According to rev-vdW-DF2, 21R-SiC has a formation energy from the elements of -0.26 eV per atom. Experiment gives SiC (phase not stated) a formation enthalpy of -65.3 kJ/mol (298 K, marked uncertain). At the GGA-PBEsol level, Hg2TeS (R-3m) shows a formation energy from the elements of -0.06 eV per atom. According to PET-OMAD-S (machine-learned potential), ordered GaP0.25As0.75 (I-42m) has a formation energy from the elements of -0.33 eV per atom. At the GGA-PBE level, Sc3InN4 (P4/mmm) shows a formation energy from the elements of -1.31 eV per atom. At the r²SCAN level, BaMnPbBi (Imm2) (remark: doubtful: it includes the strain energy of another functional's geometry) shows a formation energy from the elements of -0.48 eV per atom. At the GGA-PBEsol level, GaB5N3As3 (Cm) shows a formation energy from the elements of -0.09 eV per atom. According to GGA-PBE, HfNiAl (P-62m) has a formation energy from the elements of -0.65 eV per atom. At the PBEsol+D3(BJ) level, Ga4Al2N3Sb3 (Cm) (remark: doubtful: it includes the strain energy of another functional's geometry) shows a formation energy from the elements of -0.18 eV per atom. At the SCAN level, GaP (R-3m) (remark: doubtful: it includes the strain energy of another functional's geometry) shows a formation energy from the elements of -0.31 eV per atom. Measurements on GaP (sphalerite, F-43m) find a formation enthalpy of -24.9 kcal/mol (298 K, from cell with black phosphorus, emf). According to DFT-LDA, CaZnF2I2 (R-3m) (remark: doubtful: it includes the strain energy of another functional's geometry) has a formation energy from the elements of -1.77 eV per atom. At the GGA-PBEsol level, MgZn4CdTe6 (C2) shows a formation energy from the elements of -0.46 eV per atom. According to SCAN, gamma-NaFeO2 (initialized in the P41212 phase) (remark: not the ground state; doubtful: it includes the strain energy of another functional's geometry) has a formation energy from the elements of -1.75 eV per atom. As measured, Na2Fe2O4 (phase not stated) has a formation enthalpy of -1330.5 kJ/mol, or -1.7237 eV/atom (298 K). At the GGA-PBEsol level, ZnIn2SnO6 (P-6m2) shows a formation energy from the elements of -1.49 eV per atom. According to MACE-MPA-0 (machine-learned potential), NbMo3 (Pm-3m) has a formation energy from the elements of 0.40 eV per atom. According to rSCAN, TiNbCN (P3m1) (remark: doubtful: it includes the strain energy of another functional's geometry) has a formation energy from the elements of -0.91 eV per atom. At the rev-vdW-DF2 level, HfSi3C2Ge2 (P3m1) shows a formation energy from the elements of 0.06 eV per atom. At the PET-OMat-S (machine-learned potential) level, HfSiN2 (P4/mmm) shows a formation energy from the elements of -0.61 eV per atom. According to AM05, PtNi3Ge2Si2 (Pm) has a formation energy from the elements of -0.47 eV per atom. According to rev-vdW-DF2, Ti2N (R-3m) (remark: doubtful: it includes the strain energy of another functional's geometry) has a formation energy from the elements of -1.38 eV per atom. As measured, Ti2N (P42/mnm) has a formation enthalpy of -397.4 kJ/mol (handbook value quoted as experimental). According to LAK, K2TaNbO6 (P4/mmm) has a formation energy from the elements of -2.96 eV per atom. According to GGA-PBEsol, TlAlTi2S6 (Pmm2) has a formation energy from the elements of -0.89 eV per atom. According to GGA-PBEsol, ScZnInC2 (P-4m2) has a formation energy from the elements of 0.54 eV per atom. At the r²SCAN+rVV10 level, Hf2ZrTiS8 (P2/m) shows a formation energy from the elements of -1.80 eV per atom. According to GGA-PBEsol, Sn3SiO8 (Pmmm) has a formation energy from the elements of -1.89 eV per atom.